First-principles data

We ran PET-OMAD-S (machine-learned potential) on As4 B1 In4 P1 (space group I4mm) and found that its formation energy is 0.2 eV/atom.
When lithia (space group Fm-3m) is calculated with r2SCAN, the lattice constant a is 4.573 Å, the density is 2.076 g/cm³, the mean distance to the nearest neighbour is 1.980 Å, the shortest distance from Li to its first shell of neighbours is 1.980 Å and the longest distance from Li to its first shell of neighbours is 1.980 Å. Experimentally, it has a = 4.611 Å (anti-fluorite, 298 K) and a density of 2.013 g/cm³ (given as specific gravity).
We ran PBEsol on ordered Ba0.5Ca0.5MnBi2 (space group P4mm) (biaxially strained by -2% in the (100) plane) (remark: not the ground state) and found that its magnetic moment is 0.9 μB/atom.
We ran PET-OMAD-S (machine-learned potential) on scandium trifluoride (space group Pnma) and found that its volume is 11 Å³/atom. When ScF3 (Pm-3m) is measured, the volume is 16.15 Å³/atom (300 K, diffraction).
When Nb1 S4 W1 (space group P-6m2) is calculated with GFN1-xTB (tight binding), the volume is 17 Å³/atom.
When Sc3In2N5 (space group C2/m) (-0.75% uniaxial strain along [001]) is calculated with PBE, the longest distance from N to its first shell of neighbours is 2.350 Å and the mean transverse strain is 0.153 %.
We ran PET-MAD-S 1.6 (machine-learned potential) on 2H-gallium(III) antimonide and found that its volume is 29 Å³/atom.
We ran rSCAN on Ga4HfGeSi2O14 (space group Cm) (remark: doubtful) and found that its hole mass (harmonic mean over directions) is 2.007 m_e.